Calculated properties

Experimentally, ZnAu (Pm-3m) has a = 3.151 Å (single crystal, 286 K, X-ray diffraction). Calculations on B2 ZnAu in Pm-3m with DFT (PBEsol) yield a lattice parameter along the a axis of 3.124 Å, a theoretical density of 14.29 g/cm³ and a mean nearest-neighbour distance of 2.706 Å.
Calculations on the barium ruthenium tantalum oxide Ba2RuTaO6 in P4/mmm with SevenNet-l3i5 (machine-learned potential) (remark: without LO-TO splitting) yield a highest optical phonon frequency at Γ of 685 1/cm.
With PET-OMat-S (machine-learned potential), we obtain for intermetallic Ti2MnFe in P4/mmm a lowest optical phonon frequency at Γ (imaginary shown as negative) of 152.4 1/cm.
Calculations on intermetallic Ru2IrAg in Pmm2 (-1% (001) biaxial strain) with PET-OMAD-S (machine-learned potential) yield a volume per atom of 14 A^3/atom.
With DFT (PBEsol), we obtain for ordered Hf0.5Ti0.5N in P4/mmm (shear strain of +3% between the [110] and [001] directions) a computed E_gap of 0.0 eV.
Calculations on SrNa4CS in P-6m2 with PBE+D3(BJ) yield a near-Fermi-level density of states (DOS, window half-width ≈ 0.2 eV) of 0.181 states/eV per atom.
Calculations on hexagonal GeSb2Te4 with DFT-LDA yield a volume per atom of 30 A^3/atom.
With MACE-MPA-0 (machine-learned potential), we obtain for intermetallic HfV in P-6m2 a lowest optical phonon frequency at Γ (imaginary shown as negative) of -31.13 1/cm.
In the lab, GaTe0.5Se0.5 (alloy, monoclinic, C2/m) shows a band gap of 1.8 eV (nanostructure, photoluminescence). With r2SCAN+D3(BJ), we obtain for Ga2TeSe in Cm (+4.5% shear strain between [100] and [010]) a computed E_gap of 0.2 eV.
Calculations on SnSi2O6 in C222 (under 4 GPa) with BLYP yield a volume per atom of 16 A^3/atom.
With DFT (PBEsol), we obtain for baddeleyite-type TiO2 in P21/c (under 8 GPa) a distance from titanium to the furthest atom in its first coordination sphere of 2.105 Å and a volume change of -3.823 %.
Calculations on BC2N in P2221 (-2.4% (010) biaxial strain) with DFT (PBEsol) yield an E_strain of 22.05 meV/atom and a mean biaxial stress (tension positive) of -25.82 GPa.